{"compound": "cubic ordered InSb0.75P0.25", "space_group": "P-43m, No. 215", "method": "MACE-MPA-0 (machine-learned potential)", "E_form [eV/atom]": -0.13}
{"compound": "hexagonal LaCu2", "space_group": "P6/mmm, No. 191", "system": "under 3 GPa pressure", "method": "DFT (PBEsol)", "volume per atom [Å3/atom]": 18.8, "experiment": "LaCu2 (P6/mmm) at ambient pressure: volume 20.76 Å³/atom (diffraction)"}